Calculated properties

According to r2SCAN+rVV10, tetragonal SnLiSb₂ in P4/mmm, no. 123 has a width of the hyperbolic range of photon energy of 0.30 eV, a chroma C* of 3, a lightness L* of 93, a redness a* of -2, a yellowness b* of -2 and a least plasma energy over polarisations of 6.23 eV.
According to r2SCAN, orthorhombic WSc₂O₆ in P2₁2₁2₁, no. 19 has a density of 5.81 g/cm³, an energy above competing phases of 6 meV/atom and a cohesive energy of 6.88 eV/atom.
At the r2SCAN level, tetragonal ZnAuCs in P4/nmm, no. 129 shows a volume of 31 Å³ per atom.
According to r2SCAN, of the electrons alone, at long wavelengths, β-plumbous fluoride has a refractive index of 1.782 and a birefringence of 0.000. Experimentally, it has a refractive index of 1.7649 (cubic, single crystal, at 600 nm).
According to HSE06, orthorhombic CdCs₂Te₂ in Ibam, no. 72 has a calculated band gap of 2.8 eV.
At the r2SCAN+rVV10 level, cubic Al₃Pt₂Si in Pn3̄m, no. 224 shows a least plasma energy over polarisations of 6.24 eV, a share of sunlight that a flat surface absorbs of 26 % and a mean absorption of a small sphere in water from 400 to 700 nm of 35.6 μm² per μm³.
According to r2SCAN, antiperovskite ZnNi₃C has a volume of 10 Å³ per atom.
According to HSE06, BiSI in P3m1 has a calculated band gap of 2.5 eV. Measurements on BiSI (Pnma) find a band gap of 1.5 eV (powder, room-temperature diffuse reflectance).